layered Li₂MnO₃
functional: PBE+U
theoretical minimum vertical gap between the valence and conduction bands: 2.15 eV
measured: band gap = 2.17 eV (powder, diffuse reflectance)

tetragonal BiCdO₂I (P4mm)
functional: r2SCAN+D4
theoretical minimum vertical gap between the valence and conduction bands: 2.53 eV
measured: BiCdO2I (alloy, I4/mmm): band gap = 2.52 eV (nanostructure, optical absorption edge)

NbVMoO8 (P1)
functional: r2SCAN+U
theoretical minimum vertical gap between the valence and conduction bands: 2.33 eV

orthorhombic CaGd₂O₄ (Cmcm)
functional: DFT-r2SCAN
theoretical minimum vertical gap between the valence and conduction bands: 3.46 eV

rhombohedral Sr₃CdCl₈ (R3̄m)
functional: DFT-HSE06
theoretical minimum vertical gap between the valence and conduction bands: 4.93 eV

orthorhombic Rb₂TiO₃ (Cmcm), non-spin-polarized
functional: r2SCAN+U
theoretical minimum vertical gap between the valence and conduction bands: 4.16 eV

monoclinic BaLa₂Se₄ (C2/m)
functional: HSEsol
theoretical minimum vertical gap between the valence and conduction bands: 2.79 eV
density: 4.82 g/cm^3
energy above the convex hull of competing phases: 70 meV atom⁻¹

cubic SrI₂ (Fm3̄m)
functional: DFT-HSE06
theoretical minimum vertical gap between the valence and conduction bands: 4.01 eV

hexagonal NaSrAs (P6₃/mmc)
functional: HSEsol
theoretical minimum vertical gap between the valence and conduction bands: 1.34 eV
density: 3.94 g/cm^3
energy above the convex hull of competing phases: 81 meV atom⁻¹

monoclinic Na₃VCl₆ (P2₁/c)
functional: DFT-PBE
theoretical minimum vertical gap between the valence and conduction bands: 0.17 eV

orthorhombic PdPt₂RhO₆ (Cmmm)
functional: DFT-HSE06
theoretical minimum vertical gap between the valence and conduction bands: 1.26 eV

vacancy-ordered double perovskite K₂SnBr₆ (Fm3̄m)
functional: DFT-HSE06
theoretical minimum vertical gap between the valence and conduction bands: 2.01 eV